Simulation summary

compound & space group & method & largest spin moment on one atom [μB] & observed \\
\hline
CdCl2-type NiCl2 & R-3m & LDA+U & 1.555 & ordered moment = 2.11 μB (for Ni) \\